Calculated properties

[HSE06] Au3 Ga1 Mn1 in No. 11, antiferromagnetic order between adjacent (010) planes: DOS within ~0.2 eV of EF = 0.236 states/eV per atom, largest atomic spin magnetic moment = 4.512 Bohr magnetons, total energy relative to the ferromagnetically initialized calculation = 5.44 meV per Mn atom
[HSE06] CrRhPtPd in P4mm, +3% biaxial strain in the (100) plane: magnetic moment = 0.00 μ_B/atom
[HISS] full-Heusler FeCo2In: theoretical band gap = 0.00 eV
[HSE06+D3] Al2 Cl2 S1 Se1 in No. 6, uniaxially strained by -1.2% along [010]: volume = 25.2 Å³/atom
[rVV10] C5H4N2O2 in No. 11: minimum optical phonon frequency ω_min at the Γ point (imaginary modes negative) = 41.98 1/cm
[MACE-MPA-0 (machine-learned potential)] MgBeSi2As4 in I-4: heat of formation = -0.22 eV per atom
[LDA] Al1 Cu1 S2 in No. 115: heat of formation = -0.93 eV per atom
[PBEsol] Co3 Ru4 W1 in No. 35, pressure: 1.5 GPa: DOS within ~0.2 eV of EF = 1.147 states/eV per atom, spin polarisation in the vicinity of the Fermi level = 4.17 %, largest atomic spin magnetic moment = 0.546 Bohr magnetons
[PBEsol] Mn3FeCo4 in I4/mmm (remark: doubtful): volume = 10.4 Å³/atom
[HSE06] F2 La2 O1 Se1 in No. 166: theoretical band gap = 3.79 eV
[SOGGA11] As3 In5 P2 in No. 119, under biaxial strain of +0.8% in the (110) plane: strain energy per atom = 0.590 meV per atom, average in-plane stress (σxx + σyy)/2 (tensile > 0) = 0.451 GPa
[r2SCAN] SrLi2Ag in Cmcm: volume = 26.4 Å³/atom
[PET-MAD-S 1.6+D3(BJ) (machine-learned potential)] Cu1 F6 Rb2 Rh1 in No. 225: G_Hill = 17.79 GPa, isotropic Young's modulus in the Voigt–Reuss–Hill (VRH) scheme = 49.42 GPa, elastic tensor component C11 = 87.19 GPa, elastic tensor component C12 = 68.03 GPa, elastic tensor component C44 = 26.89 GPa, ν_VRH = 0.389
[PBEsol] Co8 Cu4 Si1 Sn3 in No. 166 (remark: doubtful: the average over energy may be far from the value at the Fermi level itself, and can even change the other way): DOS within ~0.4 eV of EF = 1.080 states/eV per atom
[PBEsol] Ba2In2O5 in Ima2, +1% biaxial strain in the (001) plane: theoretical band gap = 0.86 eV; vs experiment: Ba2In2O5 (Ima2): optical gap = 2.94 eV (at an unstated temperature, by diffuse reflectance spectroscopy, on a polycrystal)
[PBEsol] Ba4Au2BiP in Pmmm: heat of formation = -0.87 eV per atom
[HLE17] K2 Te5 in No. 12: theoretical band gap = 0.44 eV
[PBEsol] Ba1 Cu4 P2 in No. 166, under biaxial strain of -1% in the (0001) plane: volume = 15.9 Å³/atom
[PBEsol] β-Nb2C, uniaxially strained by -1% along [11-20]: volume = 13.7 Å³/atom
[AM05] LiNi2As2 in I4/mmm: DOS within ~0.2 eV of EF = 0.554 states/eV per atom
[r2SCAN] Ga1 Ru2 V1 in No. 131: ρ_calc = 9.998 g cm⁻³, nearest-neighbor distance averaged over all atoms = 2.579 angstrom, unit cell dimension a = 5.996 angstrom, c lattice constant = 5.964 angstrom
[optPBE-vdW] D024 HfPd3 in P63/mmc: DOS within ~0.4 eV of EF = 0.168 states/eV per atom
[PBEsol] Ag2 Al2 S3 Te1 in No. 5, uniaxially strained by +1.6% along [001]: volume = 22.7 Å³/atom
[HSE06] Ru1 S2 in No. 136: DOS within ~0.2 eV of EF = 0.240 states/eV per atom
[r2SCAN] N8 Nb5 Ta3 in No. 187, P-6m2-type order, 6% pairs of dissimilar atoms: ρ_calc = 10.71 g cm⁻³, nearest-neighbor distance averaged over all atoms = 2.227 angstrom, unit cell dimension a = 2.948 angstrom, c lattice constant = 23.05 angstrom
[MACE-MPA-0 (machine-learned potential)] Hf4 Se1 in No. 221: minimum optical phonon frequency ω_min at the Γ point (imaginary modes negative) = -53.02 1/cm
[r2SCAN] Rb2CsRhF6 in Fm-3m (remark: doubtful): electron band mass = 1.71 m_e
[r2SCAN] delta-NbNi3, uniaxially strained by -2% along [100]: DOS within ~0.2 eV of EF = 0.616 states/eV per atom, strain energy per atom = 4.682 meV per atom, σ_uniaxial (tensile > 0) = -6.128 GPa
[TM] Al3 U1 in No. 221, uniaxially strained by +2.25% along [001] (remark: not the ground state; doubtful): mean Fermi speed = 2.547 10⁵ m/s
[optB88-vdW] Al2 La1 Si2 in No. 164: heat of formation = -0.46 eV per atom
[HSE06+D3] Ga8 S3 Se4 Te1 in No. 156, -2.4% (0001) biaxial strain, out-of-plane dimension fixed: theoretical minimum direct band gap = 1.085 eV
[r²SCAN+SOC] WNi5Al4 in P4/mmm, +3% biaxial strain in the (001) plane, other dimensions held: DOS within ~0.2 eV of EF = 0.615 states/eV per atom